First-principles data

Q: What does r2SCAN+rVV10 give for Ag2SiP2 (space group I-42d)?
A: The E_form is -0.11 eV/atom.

Q: What does r2SCAN+rVV10 give for Cd2SbI (space group Pna21)?
A: The electron band mass is 0.12 m₀.

Q: What does HSE06 hybrid DFT give for LiGaSeS (space group Cc, no. 9)?
A: The computed energy gap is 3.59 eV.

Task: estimate the r2SCAN meta-GGA result for Ba2MgMoN4 (space group P2_1, no. 4).
Answer: total magnetic moment per atom 0.00 μB/atom

Q: What does G0W0 with spin-orbit coupling give for CaSi2H4I2 (space group Fmm2, no. 42)?
A: The computed energy gap is 4.40 eV.

Task: estimate the HSE06 hybrid DFT result for AgZnNb3O9 (space group Cc, no. 9).
Answer: computed minimum direct band gap 2.80 eV

Task: estimate the r2SCAN+rVV10 result for Ca2TaO4 (space group Pbca, no. 61).
Answer: E_form -3.12 eV/atom

Task: estimate the r2SCAN+rVV10 result for Pb2Th5O12 (space group I4/mmm, no. 139).
Answer: static dielectric constant κ 18.5

Task: estimate the HSE06 hybrid DFT result for P4O7 (space group P1, no. 1).
Answer: ε∞ 2.48, min ω_opt(Γ) 54 cm^-1 and ω_max(Γ) with LO–TO splitting 1344 cm^-1

Q: What does PBEsol, Reuss's bound at 300 K give for ThSbTe (space group P4/nmm, no. 129)?
A: The PBEsol Reuss bulk modulus KR at 300 K is 75.2 GPa.

Task: estimate the r2SCAN meta-GGA result for Ba2CaHg2 (space group I4/mmm).
Answer: volume per atom 37.4 Å³/atom

Q: What does r2SCAN meta-GGA give for ZnSnF6 (space group R-3)?
A: The volume per atom is 13.3 Å³/atom.
Experiment gives ZnSnF6 (R-3) a volume of 13.55 Å³/atom (diffraction).

Q: What does r2SCAN meta-GGA give for ThMn2Al5 (space group Immm, no. 71)?
A: The D_calc is 5.53 g/cc, the decomposition energy ΔEd (compound minus competing phases) is 107 meV atom⁻¹, the cohesive energy per atom is 4.06 eV/atom and the DOS at the Fermi level is 0.47 per eV per atom.

Q: What does r2SCAN meta-GGA give for Cs2Tl2V2O7 (space group R-3m)?
A: The D_calc is 5.16 g/cc, the decomposition energy ΔEd (compound minus competing phases) is 26 meV atom⁻¹ and the cohesive energy per atom is 4.85 eV/atom.

Q: What does isotropic Eliashberg theory in PBEsol give for Li2Ca3Al7 (space group R-3m)?
A: The superconducting transition temperature from isotropic Eliashberg theory is 0.0 K.

Q: What does optB86b-vdW give for MgPtI6 (space group P312, no. 149)?
A: The computed minimum direct band gap is 1.02 eV.

Task: estimate the HSE06 hybrid DFT result for PrGaO3 (space group Pnma, no. 62) (remark: 4f levels left out).
Answer: computed minimum direct band gap 5.57 eV

Task: estimate the r2SCAN meta-GGA result for LiZnSbO4 (space group Imma, no. 74).
Answer: electron band mass 0.33 m₀

Q: What does r2SCAN meta-GGA give for AlB2-type TaB2 (space group P6/mmm)?
A: The E_form is -0.68 eV/atom.
In the lab, TaB2 (P6/mmm) shows a formation enthalpy of -209.2 kJ/mol (hexagonal, 298 K).

Q: What does r2SCAN+rVV10 give for Th2AsN2 (space group P-3m1, no. 164) (remark: the magnetic order is undecided)?
A: The site magnetic moment (max.) is 0.24 μ_B, the net magnetization is 0.00 T, the absolute spin polarisation at the Fermi level is 0.0 % and the energy gain of the FM state over the most stable alternative spin configuration is -1 meV per magnetic atom.

Task: estimate the Boltzmann equation in PET-OMat, on a structure that the potential relaxed and DFT didn't result for TbCuTe2 (space group P2_1/c, no. 14) (temperature: 300).
Answer: direction-averaged lattice thermal conductivity at 300 K from the phonon BTE with a machine-learning interatomic potential 0.95 W m-1 K-1, MLIP-BTE lattice thermal conductivity κL in the best-conducting direction at 300 K 1.25 W m-1 K-1, MLIP-BTE phonon thermal conductivity at 300 K, minimised over all directions 0.72 W m-1 K-1, highest-to-lowest directional ratio of lattice thermal conductivity κl at 300 K obtained by solving the BTE with a machine learning potential (MLP) 1.73, isotropic average of κl at 300 K in the absence of isotopic disorder (MLFF-based Boltzmann transport calculation) 0.95 W m-1 K-1 and average phonon linewidth-to-frequency ratio at 300 K from the Boltzmann transport equation with a machine-learned interatomic potential 4.5 %

Task: estimate the PBEsol, harmonic result for inverse perovskite Sc3InN (element: Sc).
Answer: PBEsol frequency of the lowest zone-center optical mode (imaginary given as negative) 153 cm^-1, highest zone-centre vibrational frequency in PBEsol neglecting LO–TO splitting 488 cm^-1, PBEsol frequency of the softest cell-doubling mode (negative values denote imaginary modes) 111 cm^-1, most negative imaginary-mode wavenumber calculated with the PBEsol functional (0 if none) 0 cm^-1, highest phonon frequency calculated with PBEsol 494 cm^-1 and centroid of the PBEsol phonon density of states 250 cm^-1

Task: estimate the GW (G0W0 from r2SCAN) result for GaSbO4 (space group Cmmm, no. 65) (start: r²SCAN).
Answer: computed energy gap 3.62 eV

Task: estimate the a calculation of effective masses (r2SCAN on HSE06's structure, without spin-orbit coupling) result for Li8ZrO6 (space group R-3, no. 148).
Answer: mean hole effective mass mh* 3.06 m₀, electron effective mass for density of states calculations 10.06 m₀, lightest principal electron mass 2.21 m₀, effective electron mass mn* in the direction of largest mass 9.63 m₀, interband spacing to the next-higher band at the electron band edge 0.25 eV and DOS effective mass md* for holes 4.74 m₀